First-principles data

When CdMnO2 [#166] (10 GPa) is calculated with DFT-PBE, the change in volume is -5.953 %. We ran GFN1-xTB (tight binding) on SnSi3 [#160] (-3% [0001] uniaxial strain) and found that its lowest optical phonon at the zone centre (negative if imaginary) is 46.84 cm⁻¹. We ran DFT-PBE on Ga3PAsSb [#156] (remark: doubtful: it includes the strain energy of another functional's geometry) and found that its energy of formation is -0.25 eV/atom. When ScYO3 [R32] is calculated with r2SCAN+rVV10 (remark: doubtful), the mean electron mass is 2.47 m_e. When MnPdNi2 [#160] is calculated with MACE-MPA-0 (machine-learned potential) (remark: not the ground state; without LO-TO splitting), the top optical phonon is 230 cm-1. When Ta4VC5 [#12] is calculated with SCAN (remark: doubtful: it includes the strain energy of another functional's geometry), the energy of formation is -0.60 eV/atom. When ZrTiN2 [P4/mmm] is calculated with DFT-PBE, the bulk modulus is 256 GPa. When BaCaHf2O6 [#121] is calculated with SevenNet-0 (machine-learned potential), the volume is 14.0 Å³/atom. As measured, AlN (F-43m) has a highest zone-centre phonon of 646 cm⁻¹ (film, infrared spectroscopic ellipsometry). We ran MEAM (force field) on B1 aluminium nitride ((111) plane strained biaxially by +0.8%) (remark: without LO-TO splitting) and found that its top optical phonon is 431 cm-1. When Sn4S7Se [#160] (+1.5% [1-100] uniaxial strain, lateral dimensions fixed) is calculated with DFT-PBE (remark: doubtful), the hole mass (harmonic mean over directions) is 0.959 m_e. We ran MACE-MPA-0 (machine-learned potential) on Pb2NiWO6 [Fm-3m] (-1% uniaxial strain along [001]) and found that its volume is 13.0 Å³/atom. When TaAg3 [#221] is calculated with MACE-MPA-0 (machine-learned potential), the shear modulus (Hill average) is 33.13 GPa, the Young's modulus (Hill average) is 90.74 GPa, the elastic constant C11 is 137.0 GPa, the elastic constant C12 is 105.5 GPa, the elastic constant C44 is 54.22 GPa and the Poisson's ratio (Hill average) is 0.370.